Computed values

## ScTiS (P4/nmm)
PBEsol results
net magnetic moment: 0.08 μB per atom

## Ca2Mg4SSe5 (P-1)
LDA results
hole mass (harmonic mean over directions): 0.397 m_e
energy of mixing from Mg6SSe5 and Ca6SSe5 in the C2/m structure: 23.46 meV/atom

## Ca2TiO4 (I4/mmm), on the lattice of Ca2SiO4
HSE06 results
computed smallest direct gap: 4.032 eV

## YCo2Si2 (I4/mmm)
PBEsol results
computed band gap: 0.00 eV

## FrAu2CuS2 (C2/m)
HISS results
computed band gap: 2.41 eV

## Li2TlRhO4 (P2/m)
SevenNet-0 (machine-learned potential) results
shear modulus (Hill average): 27.61 GPa
Young's modulus (Hill average): 75.82 GPa
Poisson's ratio (Hill average): 0.373
longitudinal speed of sound in a polycrystal: 4.333 km/s
transverse speed of sound in a polycrystal: 1.949 km/s
elastic Debye temperature: 294.3 K

## CsK3H4 (I4/mmm), +0.8% biaxial strain in the (001) plane
PET-OMat-S+D3(BJ) (machine-learned potential) results
volume: 24.9 Å³ per atom

## Y2Ag3 (I4/mmm)
SevenNet-0 (machine-learned potential) results
volume: 22.8 Å³ per atom

## IrC (P63/mmc)
PBEsol results
remark: without LO-TO splitting
highest zone-center phonon frequency: 136 cm⁻¹

## RbScS2 (P63/mmc)
r2SCANh results
computed band gap: 2.82 eV

## ordered Cd0.5Zn0.5Ga3 (P4/mmm)
HSE06 results
lowest optical phonon at the zone centre (negative if imaginary): 21.81 cm⁻¹

## HfV2Rh9 (P-3m1)
SevenNet-0 (machine-learned potential) results
volume: 14.4 Å³ per atom

## Mg2ZnS2Se (Cmc21)
LDA results
volume: 22.2 Å³ per atom

## BaZn4Si3 (P4/mmm)
r2SCAN+SOC results
formation energy: -0.19 eV per atom

## TaWCSe2 (P3m1)
HSE06+D3(BJ) results
elastic constant C33: 123.5 GPa
elastic constant C44: 50.00 GPa
Poisson's ratio (Hill average): 0.217

## NiZrO3 (R-3), +1.5% biaxial strain in the (10-10) plane, other dimensions held
PBEsol results
largest spin moment on one atom: 1.566 μB
energy relative to the unstrained cell: 5.520 meV/atom
mean in-plane stress, positive in tension: 5.129 GPa

## MgNi3S4 (P-43m), +4.5% shear strain between [001] and [110]
PBEsol+DMFT results
computed band gap: 0.00 eV

## ordered In0.875Al0.125Sb (F-43m)
GW (G₀W₀@r2SCAN) results
computed band gap: 0.56 eV

## W4SiC2P (P-6m2)
AM05 results
volume: 12.5 Å³ per atom

## MnZnSe2 (R-3m)
optPBE-vdW results
remark: not the ground state
density of states within about 0.2 eV of the Fermi level: 0.258 states/eV per atom
mean Fermi velocity: 3.517 10⁵ m/s
spin polarisation near the Fermi level: 49.79 %
largest spin moment on one atom: 4.261 μB

## Cs2RbCl3 (P-3m1)
PBEsol results
lowest optical phonon at the zone centre (negative if imaginary): 42.40 cm⁻¹

## La3PSe2 (C2/m)
HSE06 results
volume: 27.9 Å³ per atom

## ferroelectric LiNbO3 (R3c)
r²SCAN results
volume: 10.6 Å³ per atom
measured: volume = 10.62 Å³/atom (293 K, diffraction)

## SrIrGe2 (R-3m)
MACE-MPA-0 (machine-learned potential) results
remark: without LO-TO splitting
highest zone-center phonon frequency: 170 cm⁻¹

## WRu (Pm-3m), on the lattice of TiRu
PBEsol+SOC results
remark: doubtful
largest spin moment on one atom: 0.357 μB

## SrPdCd4 (P-6m2)
HSE06 results
bulk modulus: 54 GPa

## Hf2PdSi2 (Immm), at 3 GPa
HSE06 results
density of states within about 0.2 eV of the Fermi level: 0.394 states/eV per atom

## dhcp Pd (P63/mmc)
r²SCAN results
energy relative to the fcc structure: 15.15 meV/atom

## Sr2CaO3 (P-3m1), +0.5% biaxial strain in the (0001) plane
rigid-ion Morse (force field) results
remark: without LO-TO splitting
highest zone-center phonon frequency: 502 cm⁻¹

## ScPOTeSe2 (P1)
SevenNet-l3i5 (machine-learned potential) results
volume: 27.7 Å³ per atom

## SrMgPtGe2 (I-4m2)
HSE12 results
computed band gap: 0.00 eV

## Au2InPdSb2 (R3m)
PBEsol results
density: 10.52 g/cm³
mean distance to the nearest neighbour: 2.734 Å
lattice constant a: 4.611 Å
lattice constant c: 22.08 Å
mean distance from the Pd site to its 4 nearest neighbours: 2.849 Å